formula & symmetry & case & measured & functional & remark & electron affinity (EA) [eV] \\
\hline
yttrium niobate (YNbO4) & P2/c, no. 13 & (001)-oriented surface, 10.5 Å thick film & - & HSE06@PBE & - & 2.87 \\
PbSnSeS & - & sheet & - & DFT-PBEsol & doubtful & 2.89 \\
zirconia (ZrO2) & P42/nmc, no. 137 & (100)-oriented surface, 9.0 Å thick film & ZrO2 (phase not stated): electron affinity = 2.5 eV & DFT-PBEsol & - & 2.13 \\
calcium chloride (CaCl2) & - & (001) thin film, thickness ≈ 10 Å, Sr substituted for the outermost Ca & - & HSE06@PBE & - & 1.26 \\
(001) GeSiO4 surface & P2/c, no. 13 & 7.0 Å thick film & - & DFT-r2SCAN & - & 3.99 \\
(110) HfSnS4 surface & Imma, no. 74 & 7.7 Å thick film & - & vdW-DF & - & 5.19 \\
NaGdO2 & I41/amd & (001) surface, 8.0 Å film & - & DFT-PBE & - & 1.53 \\
(110) Si2CGe surface & I-42d, no. 122 & 3.5 Å thick film & - & LAK & - & 4.16 \\
(11-20) Na2ClBr surface & R-3m, no. 166 & 10.4 Å thick film & - & DFT-PBE & - & 2.21 \\
(100) BaBiO2Cl surface & Cmcm, no. 63 & 5.8 Å thick film & - & DFT (LDA) & - & 3.96 \\
GeSi2 & P3m1 & (11-20) surface, 5.9 Å film, hydrogen-capped & - & DFT-PBE & - & 3.26 \\
Hf2TiSnS8 & Pm & sheet, 2 layers & - & HSE03 & doubtful & 5.67 \\
(001) γ-tellurium dioxide surface & - & 17.6 Å thick film & - & HSE06@PBE & - & 3.63 \\
3R-MoSSe & R3m, no. 160 & nanosheet, 1 layer thick & - & DFT (LDA) & doubtful & 3.64 \\
alpha-GeSe & Pnma & sheet, 1 layer & GeSe (Pnma): electron affinity = 4.27 eV (ionisation energy less the band gap) & DFT-PBE & - & 3.35 \\
(100) NaCuSe surface & P4/nmm, no. 129 & 8.1 Å thick film & - & DFT-r2SCAN & - & 2.82 \\